PBEsol gives monoclinic LaWN₃ (space group P2₁/m, monoclinic) a volume of 16.4 Å³ per atom.

r²SCAN gives Pd3Ge (space group I4/mcm) a volume of 14.9 Å³ per atom.

r²SCAN predicts that tetragonal Na₂WO₄ (space group I-42m, tetragonal) has a volume of 18.8 Å³ per atom. As measured, Na2WO4 (Fd-3m) has a volume of 13.59 Å³/atom (298 K, diffraction).

rVV10 predicts that triclinic PbWS₄ (space group P1, triclinic) has a volume of 23.2 Å³ per atom.

PET-MAD-S 1.6+D3(BJ) (machine-learned potential) gives orthorhombic ordered In₀.₂₅Al₀.₇₅P (space group Amm2, orthorhombic) (at a pressure of 3 GPa) a volume of 20.7 Å³ per atom.

MS1 gives RbKNaRhH6 (space group P3m1) a volume of 17.5 Å³ per atom.

BEEF-vdW predicts that cubic Rb₂PbZnF₆ (space group Fm-3m, cubic) has a volume of 18.9 Å³ per atom.

PBEsol predicts that δ1-MoN has a volume of 9.9 Å³ per atom. Experiment gives MoN (P63mc) a volume of 10.01 Å³/atom (diffraction).

TM gives Nb (space group Fddd) a volume of 18.2 Å³ per atom. When Nb (Im-3m) is measured, the volume is 18.07 Å³/atom (diffraction).

PET-OMat-S (machine-learned potential) predicts that tetragonal YLuNi₂Sb₂ (space group P-4m2, tetragonal) (2/2 superlattice) has a volume of 20.9 Å³ per atom.

GFN1-xTB (tight binding) gives B2AsN (space group P-4m2) a volume of 9.6 Å³ per atom.

TM predicts that trigonal Cs₂LiIrBr₆ (space group P-3m1, trigonal) has a volume of 30.0 Å³ per atom.

r2SCAN+SOC predicts that orthorhombic Ba₂CuNiGe₆ (space group Amm2, orthorhombic) (at a pressure of 4 GPa) has a volume of 19.7 Å³ per atom.

AM05 gives trigonal MgHgZnSe₃ (space group P3m1, trigonal) (biaxial ε_∥ = -1%, (11-20) plane) a volume of 25.8 Å³ per atom.

LDA gives AgSbS (space group C2/m) (at 6 GPa) a volume of 20.2 Å³ per atom.

PBEsol gives rhombohedral SnSiSe₃ (space group R-3, rhombohedral) a volume of 24.3 Å³ per atom.

PET-MAD-S 1.6+D3(BJ) (machine-learned potential) predicts that MgZnPb2Br8 (space group C2/m) (-1.5% uniaxial strain along [010]) has a volume of 30.2 Å³ per atom.

LDA predicts that cubic CaSn₃Se₄ (space group Pm-3m, cubic) has a volume of 25.5 Å³ per atom.

SevenNet-l3i5 (machine-learned potential) predicts that monoclinic ordered K₀.₅Na₀.₅MgGe₂O₅F (space group C2/m, monoclinic) has a volume of 14.1 Å³ per atom.

AM05 gives cubic MgScCuSn (space group F-43m, cubic) a volume of 18.8 Å³ per atom.

HISS gives trigonal NiCuSn₂ (space group P-3m1, trigonal) a volume of 17.6 Å³ per atom.

rev-vdW-DF2 predicts that rhombohedral Al₂NP (space group R3m, rhombohedral) (biaxial ε_∥ = -3.6%, (0001) plane) has a volume of 14.4 Å³ per atom.

HSE06 gives trigonal Cd₃Se₂Te (space group P3m1, trigonal) (biaxial ε_∥ = -1.5%, (0001) plane) a volume of 30.5 Å³ per atom.

LDA+SOC gives BaSr2Mg (space group Fm-3m) a volume of 39.7 Å³ per atom.